Nb2InC MAX phase (P63/mmc), Cd substituting for In, 25% Cd; DFT-PBEsol; density of states N(E) averaged over approximately E<sub>F</sub> ± 0.4 eV 0.411 states/eV per atom
AlP, (110) slab, approximately 12 Å thick, with Sb on the outermost P sites; DFT-PBE (remark: doubtful); work function φ 4.3 eV
rhombohedral Al<sub>2</sub>CS(11-20) (No. 160), film 13.8 angstroms in thickness; DFT-PBE; mean nearest-neighbour (NN) spacing 2.026 Å; extent of the slab's atomic coordinates along the surface normal 12.66 Å; separation of the closest pair of atoms 1.847 Å
hcp Fe(0001) (No. 194), film 9.5 angstroms in thickness; DFT (LDA) (remark: doubtful); mean nearest-neighbour (NN) spacing 2.313 Å; extent of the slab's atomic coordinates along the surface normal 7.504 Å; separation of the closest pair of atoms 2.299 Å
rhombohedral NaAlSSe (No. 160); PET-OMAD-S (machine-learned potential); atomic volume 19 Å3/atom
hexagonal GeSiCSn (No. 186), In dopant on a Ge site, on 1 of 8 sublattice sites; vdW-DF-cx (remark: doubtful: it includes the strain energy of another functional's geometry); substitution energy E<sub>sub</sub> 1.3 eV
ZrO2 (Ccce), F substituting for O, under +1.5% of biaxial strain in the (110) plane, 6.25% F; DFT-PBE; cell parameter a 5.119 Å; cell parameter along the b axis 5.200 Å; lattice parameter c 5.360 Å; average nearest-neighbor distance at the 2-coordinate dopant site 2.159 Å; ΔV/V (per-atom volumes) 0.587 %
Pb2SeSO6 (Pm, no. 6); DFT-PBEsol; E<sub>f</sub> -1.2 eV per atom
α-Co<sub>2</sub>Si(010), film 3.7 angstroms in thickness; DFT-PBE; magnetic moment 0.8 μB per atom
tetragonal MgZnO<sub>2</sub> (No. 115), neutral Zn monovacancy, 32-site supercell, all Δμ = 0 relative to the elemental phases; SevenNet-l3i5 (machine-learned potential); E<sub>f</sub> 5.6 eV
tetragonal AlInP<sub>2</sub> (No. 115); CHGNet 0.3.0 (machine-learned potential); atomic volume 23 Å3/atom
cubic CaZnMn<sub>4</sub>Se<sub>8</sub> (No. 216); DFT-PBEsol (remark: not the ground state); atomic volume 22 Å3/atom
MgTaNbO6 (P42nm), (100) surface, 9.5 Å film; DFT-PBE; electron affinity χ 5.1 eV
rhombohedral In<sub>2</sub>AsSb(11-20) (No. 160), film 6.7 angstroms in thickness; DFT-PBEsol; valence band maximum below the vacuum level 4.8 eV
YAl2In2N5 (R3m), neutral N interstitial, 40-atom cell, from the pure elements; PET-OMat-S (machine-learned potential); E<sub>f</sub> 1.4 eV
orthorhombic Ga<sub>2</sub>AlAs<sub>3</sub>(100) (No. 44), film 8.1 angstroms in thickness; PBEsol+D3(BJ); electron affinity χ 4.0 eV
chalcopyrite MgSiAs<sub>2</sub>(110) (No. 122), film 8.4 angstroms in thickness; WC; calculated E<sub>gap</sub> 0.9 eV [experimental value: bulk MgSiAs2 (I-42d): band gap 1.83 eV]
tetragonal Pb<sub>4</sub>SeTe<sub>3</sub> (No. 123), Sb dopant on a Te site (site 2 of 2), doped with 8.33% antimony; DFT (LDA) (remark: doubtful: the moment doesn't fit the electron count, so bands are partly filled on this k-mesh); calculated energy gap between occupied and unoccupied states 0.000 eV
WMo2Si6 (C222), neutral W vacancy, 36-atom cell; HSE03; calculated energy gap between occupied and unoccupied states 0.000 eV
rhombohedral YCl (No. 166), nanosheet, 1L; DFT (LDA); E<sub>f</sub> -1.6 eV per atom
ScInN2 (R-3m), (11-20) surface, 9.8 Å film; DFT-PBEsol; electron affinity χ 3.8 eV
monoclinic Ru<sub>3</sub>Ga<sub>4</sub>(001) (No. 12), film 4.8 angstroms in thickness; DFT-PBEsol; work function φ 4.3 eV
rock-salt AgCl(001), film 21.8 angstroms in thickness; DFT-PBEsol; surface energy σ 0.2 J/m2
monoclinic W<sub>4</sub>S<sub>7</sub>Te (No. 8), nanosheet, 1L; PBE+D3(BJ); E<sub>f</sub> -0.7 eV per atom